Calculations on Ba on the Fr site in cubic Fr2AgAsBr6 in Fm-3m, cubic (substituted fraction x = 1/8) with SCAN yield a calculated widest gap near the Fermi level of 1.017 eV and a calculated gap between filled and empty levels of 0.000 eV. With PBEsol, we obtain for Sb on the Nb site in palmierite-type Ba3Nb2O8 (substituted fraction x = 1/4) a calculated widest gap near the Fermi level of 3.568 eV and a calculated gap between filled and empty levels of 3.568 eV. With r2SCAN, we obtain for Zn on the In site in orthorhombic InSn2Br5 in Fmmm, orthorhombic (substituted fraction x = 1/4) (remark: doubtful: the cell's symmetry or starting geometry may have kept it from a lower structure) a calculated widest gap near the Fermi level of 0.928 eV and a calculated gap between filled and empty levels of 0.815 eV. With r²SCAN+D3(BJ), we obtain for rhombohedral FrRb2Ag3As2 in R-3m, rhombohedral a calculated widest gap near the Fermi level of 1.486 eV and a calculated gap between filled and empty levels of 1.486 eV. With HSE06, we obtain for Ag on the Zn site in monoclinic Gd2ZnO4 in C2/m, monoclinic (substituted fraction x = 1/4) a calculated widest gap near the Fermi level of 2.587 eV, a calculated gap between filled and empty levels of 1.625 eV, a net spin moment of the cell of 57 μB and a largest spin moment on one atom of 6.933 μB. With DD-RSH-CAM, we obtain for S on the Se site (next to 3 Be and 1 Mg) in monoclinic MgBe2Se3 in Cc, monoclinic (dopant: S, 2.78%) (remark: doubtful: the cell may not be fully relaxed) a calculated widest gap near the Fermi level of 4.135 eV and a calculated gap between filled and empty levels of 4.135 eV. With DD-PBE0, we obtain for the neutral Te self-interstitial in orthorhombic BaSn2Te3 in Pmc21, orthorhombic (cell size N_atoms = 24) a calculated widest gap near the Fermi level of 0.751 eV and a calculated gap between filled and empty levels of 0.751 eV. Calculations on a neutral Zn-on-Te antisite (site 6 of 7) in monoclinic CdZn7SeTe7 in Pm, monoclinic (cell size N_atoms = 32) with HSE06 yield a calculated widest gap near the Fermi level of 0.294 eV and a calculated gap between filled and empty levels of 0.294 eV. With rMGGAC, we obtain for In on the Ga site in tetragonal silver gallium disulfide (dopant: In, 25%) (remark: doubtful: the run may have ended in a false, metastable or unconverged electronic or spin state) a calculated widest gap near the Fermi level of 1.881 eV and a calculated gap between filled and empty levels of 1.881 eV. Experiment gives undoped AgGaS2 (I-42d) a band gap of 2.7 eV. With HSEsol, we obtain for a neutral O interstitial in Sr2CuP2O8 in C2/m (26-atom cell) (remark: not the ground state; doubtful) a calculated widest gap near the Fermi level of 3.336 eV. With mBEEF, we obtain for K2HgSiTe4 in I-42m a calculated widest gap near the Fermi level of 1.326 eV and a calculated gap between filled and empty levels of 1.326 eV. With HSE06, we obtain for Pb substituting for Sn (next to 3 Ge and 1 Si) in Sn2Ge7Si7 in Pm (1 in 4) a calculated widest gap near the Fermi level of 0.316 eV and a calculated gap between filled and empty levels of 0.316 eV. With TPSSh, we obtain for RbSbTe2 in R-3m a calculated widest gap near the Fermi level of 1.267 eV and a calculated gap between filled and empty levels of 1.267 eV. With HSE06, we obtain for Al on the Cd site (next to 1 Se and 3 Te) in orthorhombic Cd3ZnSeTe3 in Pmm2, orthorhombic (substituted fraction x = 1/12) a calculated widest gap near the Fermi level of 1.433 eV and a calculated gap between filled and empty levels of 0.000 eV. With DD-RSH-CAM, we obtain for Ag on the Mg site in cubic Mg4P6N12S in I-43m, cubic (dopant: Ag, 25%) (remark: doubtful: the run may have ended in a false, metastable or unconverged electronic or spin state) a calculated widest gap near the Fermi level of 5.419 eV and a calculated gap between filled and empty levels of 0.000 eV. Calculations on a neutral Al-site vacancy (site 1 of 2) in triclinic Ga4Al3Sb7 in P1, triclinic (cell size N_atoms = 28) with r2SCAN yield a calculated widest gap near the Fermi level of 0.756 eV and a calculated gap between filled and empty levels of 0.000 eV. With r2SCAN, we obtain for triclinic InGa3Al3Sb7 in P1, triclinic a calculated widest gap near the Fermi level of 0.882 eV and a calculated gap between filled and empty levels of 0.882 eV. With r²SCAN+rVV10, we obtain for Al on the Hg site (site 1 of 2) in monoclinic MgCd3Hg2S6 in Cm, monoclinic (substituted fraction x = 1/6) a calculated widest gap near the Fermi level of 1.166 eV and a calculated gap between filled and empty levels of 0.000 eV. With HSE12s, we obtain for a 2D slab of ZrTeS4 a calculated widest gap near the Fermi level of 1.765 eV and a calculated gap between filled and empty levels of 1.765 eV. Calculations on monoclinic Na2HOBr in P21/m, monoclinic with HSE06 yield a calculated widest gap near the Fermi level of 4.884 eV and a calculated gap between filled and empty levels of 4.884 eV. Calculations on a neutral Hf-site vacancy (site 3 of 4) in monoclinic Hf4SnSe9Te in Cm, monoclinic (cell size N_atoms = 30) with HSE06+D3(BJ) yield a calculated widest gap near the Fermi level of 0.487 eV and a calculated gap between filled and empty levels of 0.000 eV. Calculations on S on the Te site (site 3 of 3) in monoclinic Ag2SnTe3 in Cc, monoclinic (substituted fraction x = 1/18) with HSE06 yield a calculated widest gap near the Fermi level of 0.484 eV and a calculated gap between filled and empty levels of 0.484 eV. Measurements on undoped Ag2SnTe3 (phase not stated) find a band gap of 0.08 eV (electrical). Calculations on a neutral Cu interstitial in MnCr2GeS6 in R3 (30-atom cell) with HSE12 yield a calculated widest gap near the Fermi level of 0.317 eV, a calculated gap between filled and empty levels of 0.000 eV, a net spin moment of the cell of 31.98 μB and a largest spin moment on one atom of 4.476 μB. With HISS, we obtain for Se on the Te site in tetragonal Li8N2Te in I41md, tetragonal (substituted fraction x = 1/4) a calculated widest gap near the Fermi level of 3.805 eV and a calculated gap between filled and empty levels of 3.805 eV. Calculations on In substituting for Ca in CaY2SnO6 in R3 (1 in 4) with r2SCAN yield a calculated widest gap near the Fermi level of 3.507 eV and a calculated gap between filled and empty levels of 0.000 eV. With mBEEF, we obtain for neutral interstitial Li in rhombohedral In6AlP6As in R3m, rhombohedral (cell size N_atoms = 42) a calculated widest gap near the Fermi level of 0.934 eV and a calculated gap between filled and empty levels of 0.000 eV. With PBE0, we obtain for a neutral K-on-Cs antisite in monoclinic CsKO in C2/m, monoclinic (cell size N_atoms = 36) a calculated widest gap near the Fermi level of 2.328 eV and a calculated gap between filled and empty levels of 2.328 eV. With HSE06, we obtain for La substituting for Ca in Ba2CaSeO6 in Fm-3m (1 in 4) a calculated widest gap near the Fermi level of 2.807 eV and a calculated gap between filled and empty levels of 0.000 eV. Calculations on Pt on the Mg site in zinc blende magnesium selenide (substituted fraction x = 1/27) with PBEsol yield a calculated widest gap near the Fermi level of 1.058 eV and a calculated gap between filled and empty levels of 0.000 eV. As measured, undoped MgSe (zinc blende, F-43m) has a band gap of 4.05 eV (300 K). With PBE0, we obtain for Sn on the Ta site (site 2 of 2) in monoclinic LaLuTa2O8 in P2, monoclinic (substituted fraction x = 1/4) a calculated widest gap near the Fermi level of 4.540 eV, a calculated gap between filled and empty levels of 0.987 eV, a net spin moment of the cell of 1 μB and a largest spin moment on one atom of 0.363 μB. Calculations on Bi on the Ge site in rhombohedral zinc orthogermanate (Zn2GeO4) in R-3, rhombohedral (substituted fraction x = 1/6) with DD-PBE0 (remark: doubtful) yield a calculated widest gap near the Fermi level of 2.485 eV. When undoped Zn2GeO4 (R-3) is measured, the band gap is 4.4 eV (powder, diffuse reflectance). Calculations on a neutral Cd vacancy (site 1 of 3) in Cd6SSe2Te3 in P-4m2 (24-atom cell) with DD-r²SCANH (remark: doubtful: the cell, or its vacuum, may be too small for this result) yield a calculated widest gap near the Fermi level of 1.973 eV and a calculated gap between filled and empty levels of 1.973 eV.